Simulation summary

In₂Ga₃NAs₄ in #160, (0001) biaxial strain, ε = +3% by SOGGA → softest optical mode frequency at q = 0 (negative if unstable) 33.18 cm⁻¹
Zn5Se4Te in I-4m2, +1% biaxial strain in the (100) plane by PET-OMAD-S+D3(BJ) (machine-learned potential) → softest optical mode frequency at q = 0 (negative if unstable) 44.17 cm⁻¹
BaSi₆N₈O in #44, under 9 GPa by r2SCAN meta-GGA → softest optical mode frequency at q = 0 (negative if unstable) 80.60 cm⁻¹, ε∞ (isotropic average) 3.975, direction-averaged n(0) 1.994
Pt₅In in #189, (0001) biaxial strain, ε = -0.8% by PET-OMat-S (machine-learned potential) → softest optical mode frequency at q = 0 (negative if unstable) 35.33 cm⁻¹
Hf₂Co in #140 by r2SCAN meta-GGA → softest optical mode frequency at q = 0 (negative if unstable) 75.41 cm⁻¹
Y₄AuZn in #123 by MACE-MPA-0 (machine-learned potential) → softest optical mode frequency at q = 0 (negative if unstable) 47.21 cm⁻¹
ReB₂ in #166 by PET-OMAD-S (machine-learned potential) → softest optical mode frequency at q = 0 (negative if unstable) 94.01 cm⁻¹
ordered In₀.₇₅Ga₀.₂₅Se₀.₅S₀.₅ in #160, under 6 GPa by DFT-LDA → softest optical mode frequency at q = 0 (negative if unstable) 35.38 cm⁻¹
KTlS₂ in #187 by PET-OMat-S (machine-learned potential) → softest optical mode frequency at q = 0 (negative if unstable) 55.21 cm⁻¹
AgNaSn2F6 in R3 by HSE06 hybrid DFT → softest optical mode frequency at q = 0 (negative if unstable) 58.43 cm⁻¹
GeSn₂ in #156, +1.5% axial strain in the [0001] direction by r2SCAN meta-GGA → softest optical mode frequency at q = 0 (negative if unstable) 27.08 cm⁻¹
GaAl2N3 in Imm2, at 20 GPa by r²SCAN+D3(BJ) → softest optical mode frequency at q = 0 (negative if unstable) 219.0 cm⁻¹, ε∞ (isotropic average) 4.457, direction-averaged n(0) 2.111 [experimental value: GaAl2N3 (alloy, P63mc): refractive index = 2.174 (film, in the basal plane, prism coupling at 632.8 nm)]
open-framework Si (Si24) in Cmcm, -1.6% uniaxial strain along [010] by GFN1-xTB (tight binding) → softest optical mode frequency at q = 0 (negative if unstable) 46.01 cm⁻¹
AuAlSe₂ in #84 by DFT (PBEsol) → softest optical mode frequency at q = 0 (negative if unstable) 40.79 cm⁻¹, ε∞ (isotropic average) 5.918, average linear CTE at 300 K -0.117 ppm/°C, α⊥c(300 K) -1.811 ppm/°C, linear thermal expansion coefficient parallel to the c axis at 300 K 3.271 ppm/°C, Gruneisen gamma at 300 K -0.003
SnH₄ in #15, under 1 GPa by PET-OMat-S+D3(BJ) (machine-learned potential) → softest optical mode frequency at q = 0 (negative if unstable) 32.57 cm⁻¹
Y₂AlSi₃ in #44 by DFT (PBEsol) → softest optical mode frequency at q = 0 (negative if unstable) 97.32 cm⁻¹, λep 0.548, electron mean free path λ (300 K) 5.436 nm